First-principles data

## MnS2 [Pa-3], (001) surface, 11.0 Å film
PBE results
density of states within about 0.2 eV of the Fermi energy: 0.473 states/eV per atom
spin polarization around the Fermi energy: -91.05 %
highest spin magnetic moment among all atomic sites: 2.969 μ_B

## (001) Sr2HfZrO6 surface [P21/c], 8.8 Å thick layer
MACE-MPA-0 (machine-learned potential) results
specific surface energy: 1.2 J m⁻²

## In2Ga2Te2SeS [Cm]
r²SCAN+D3(BJ) results
effective mass of electrons: 0.14 m_e

## (010) AlTaO4 surface [C2/c], 5.0 Å thick layer
MACE-MPA-0 (machine-learned potential) results
remark: doubtful
specific surface energy: 0.5 J m⁻²

## Al5InGa2N6As2 [Imm2]
PBEsol results
average volume per atom: 14 Å^3/atom

## SnSiO4 [Cmmm]
PBEsol results
maximum phonon frequency at Γ (simulation cell): 826.0 1/cm

## ReRu3 [P63/mmc], cadmium-on-rhenium substitution (CdRe), on 1 of 6 sublattice sites
MACE-MPA-0 (machine-learned potential) results
substitutional energy: 2.0 eV

## Sc3RuIr2P3 [Amm2]
PBEsol results
heat of formation: -1.3 eV/atom

## PbAs2Se2Te2 [R-3m], freestanding sheet, 2L
LDA results
electron affinity χ: 4.9 eV

## WMo2Si6 [C222], (001) surface, 13.2 Å film
PBE results
WF: 4.3 eV

## (110) AlSb surface, 8.7 Å thick layer
HSE06+D3(BJ) results
ionization potential (IP): 5.3 eV
observed: ionisation energy = 5.22 eV ((110) face)

## Mg3O2Se [P-3m1]
PBE results
heat of formation: -1.9 eV/atom

## AgSbO3 [R-3c]
PBE results
remark: doubtful
heat of formation: -0.9 eV/atom

## 1T-HfS2 [P-3m1], sheet, 2 layers
PBE results
ionization potential (IP): 6.4 eV

## NiSi, (001) film, about 11 Å thick
PBE results
density of states within about 0.2 eV of the Fermi energy: 0.387 states/eV per atom

## GaAlN2 [P3m1], (11-20) surface, 4.7 Å film
HSE06@PBE results
calculated band gap: 2.9 eV

## (101) Ni2B surface [I4/mcm], 4.9 Å thick layer
PBE results
average nearest-neighbour interatomic distance: 2.049 Å
film thickness measured between the outermost atomic centers: 3.534 Å
smallest interatomic separation: 2.047 Å

## SnGeTe3Se, freestanding sheet
LDA results
WF: 5.4 eV

## BN, sheet
PBE results
lattice parameter along the a axis: 2.512 Å
average nearest-neighbour interatomic distance: 1.451 Å
vertical distance between the top and bottom atoms: 0.000 Å
average distance d_avg from N to the 3 nearest atoms: 1.451 Å

## (11-20) LiBC surface [P63/mmc], 8.2 Å thick layer
PBE0@PBE results
electron affinity χ: 2.8 eV

## (110) NiCuO4 surface [Imma], 4.0 Å thick layer
PBE results
highest spin magnetic moment among all atomic sites: 0.344 μ_B

## (0001) Cu3Sn surface [P63/mmc], 6.4 Å thick layer
vdW-DF-cx results
remark: doubtful: it includes the strain energy of another functional's geometry
specific surface energy: 1.4 J m⁻²

## Cu2GaAlSe4 [I-4], neutral copper vacancy (VCu) (site 1 of 2), 40-atom cell, μi = μi(pure element)
LDA results
remark: doubtful: it includes the strain energy of another functional's geometry
energy of formation: 0.5 eV

## Mg3P2 [Pn-3m]
HSE06@PBE results
calculated direct gap Eg,dir: 1.916 eV
observed: Mg3P2 (Ia-3): band gap = 1.6 eV (approximate value)